Simulation summary

At the PBE+U level, Mn2CoMoO6 in R3 shows a largest on-site spin moment of 4.600 μ_B.
At the DFT (PBE) level, ordered W0.8Mo0.2 in R-3m shows a density of states within about 0.2 eV of the Fermi energy of 0.456 states/eV per atom.
At the DFT (PBE) level, a freestanding sheet of indium selenide InSe (biaxial in-plane strain ε = -0.5%) shows a conduction band minimum below the vacuum level of 4.4 eV.
At the DFT (PBEsol) level, GaBP2 in P-4m2 (remark: without LO-TO splitting) shows a highest optical phonon frequency at Γ of 674 cm-1.
At the DFT (PBEsol) level, Li2PBiO6 in R3 shows an atomic volume of 10 Å³/atom.
According to HSE06@PBE, K3InCl6 in Fm-3m (at 4.5 GPa) has a calculated Eg^dir of 5.736 eV.
At the MACE-MPA-0 (machine-learned potential) level, AuAg2In3 intermetallic in Fmm2 shows a formation energy from the elements of 0.0 eV/atom.
At the r2SCAN meta-GGA level, CsCNS in Pnma ((001) biaxial strain, ε = -0.5%) shows an electron band mass of 0.88 m0.
According to DFT (PBE), HfMoWTiO8 in Pmmm (-2% biaxial strain in the (100) plane) (remark: doubtful) has a largest on-site spin moment of 0.000 μ_B, a ΔE vs. the undeformed cell of 28.59 meV atom⁻¹ and a spin polarisation in the vicinity of the Fermi level of 54.80 %.
According to DFT (PBEsol), Fe2CoNi intermetallic in P4/mmm ((001) biaxial strain, ε = -0.5%) has a density of states within about 0.2 eV of the Fermi energy of 1.238 states/eV per atom, a spin polarisation in the vicinity of the Fermi level of -73.61 % and a largest on-site spin moment of 2.802 μ_B.
According to DFT (PBE), the niobium vanadium nickel carbide Nb6V3Ni3C2 in Imm2 has a calculated band gap on the k-point mesh, which may exceed the true gap (0 if below 0.1 eV) of 0.00 eV.
According to Stillinger-Weber (force field), ordered ZnS0.75Te0.25 in Cm ((001) biaxial strain, ε = -1%) has a ΔE vs. the undeformed cell of 1.894 meV atom⁻¹ and a half-trace of the in-plane stress tensor (compression negative) of -1.354 GPa.
According to PBE+D3(BJ), HfZrSSe3 in P3m1 (+1.5% biaxial strain in the (0001) plane, other dimensions held) (remark: without LO-TO splitting) has a highest optical phonon frequency at Γ of 303 cm-1.
At the DFT (PBEsol) level, TiTa3Co8 intermetallic in P-4m2 ((001) biaxial strain, ε = -2%) shows a (001) out-of-plane strain of 1.879 %.
According to DFT (PBEsol), orthorhombic CaTiO3 in Pnma (+1% [001] uniaxial strain) has an atomic volume of 11 Å³/atom. When unstrained CaTiO3 (Pnma) is measured, the volume is 11.18 Å³/atom (diffraction).
At the DFT (PBEsol) level, hexagonal LaBr3 in P6_3/m ((0001) biaxial strain, ε = -2.4%) shows a low-frequency dielectric constant of 10.
According to TPSS, a freestanding sheet of titanium sulfide TiS2 (remark: without LO-TO splitting) has a highest optical phonon frequency at Γ of 387 cm-1.
According to DFT-LDA, a freestanding sheet of ZrSnS2Se2 has a vacuum work function of 6.1 eV.
According to DFT (PBE), Ga-I has a lowest ω_opt(Γ) (< 0 if imaginary) of 66.52 cm-1.
At the r2SCAN meta-GGA level, a freestanding sheet of Cr4S3OBr4 (remark: doubtful) shows a conduction band minimum below the vacuum level of 5.3 eV.
According to PBE+D4, ordered AlSe0.5S0.5 in P-6m2 has a calculated Eg^dir of 2.337 eV.
At the GW (G₀W₀@PBE) level, ordered Cd0.5Zn0.5Se in P-4m2 shows a calculated E_gap of 1.4 eV. Experiment gives Cd0.5Zn0.5Se (alloy, F-43m) a band gap of 2.1 eV (experimental value quoted from Adachi's 2009 compilation).
According to non-SCC DFTB (tight binding), beta-tridymite SiO2 in P6_3/mmc ((11-20) biaxial strain, ε = -3%) has an atomic volume of 16 Å³/atom. As measured, unstrained SiO2 (P63/mmc) has a volume of 15.23 Å³/atom (diffraction).
At the PET-OMat-S (machine-learned potential) level, Fe3NiB4 in Pm (+0.8% biaxial strain in the (010) plane) shows a ΔE vs. the undeformed cell of 1.253 meV atom⁻¹ and a half-trace of the in-plane stress tensor (compression negative) of 3.193 GPa.
At the r2SCAN meta-GGA level, MnFe3 intermetallic in Pmm2 (+1.6% biaxial (010) strain at constant perpendicular cell length) shows a density of states within about 0.2 eV of the Fermi energy of 1.112 states/eV per atom, a mean magnitude of the group velocity on the Fermi surface of 3.008 10⁵ m/s, a ΔE vs. the undeformed cell of 11.48 meV atom⁻¹ and a half-trace of the in-plane stress tensor (compression negative) of 11.31 GPa.
At the DFT (PBEsol) level, the tantalum vanadium sulfide TaVS5 in I4mm (at p = 8 GPa) shows an atomic volume of 21 Å³/atom.
At the DFT (PBE) level, BaCaTi2O6 in I-42m shows a calculated Eg^dir of 2.038 eV.
At the PBE+U level, CaMnP2O7 in P-1 shows a largest on-site spin moment of 4.670 μ_B.
At the WC level, NaVO2S in P4/mmm (keeping the NaTaO2S lattice) shows a net magnetization of 0.0 Bohr magnetons per atom.
According to MACE-MPA-0 (machine-learned potential), GeSi2O6 in C2 has an atomic volume of 14 Å³/atom.
According to HSE06@PBE, K6O2BrI in P4/mmm has a calculated E_gap of 2.4 eV.
At the r2SCAN meta-GGA level, Au2PbPSb in Amm2 (remark: doubtful: it includes the strain energy of another functional's geometry) shows a formation energy from the elements of 0.0 eV/atom.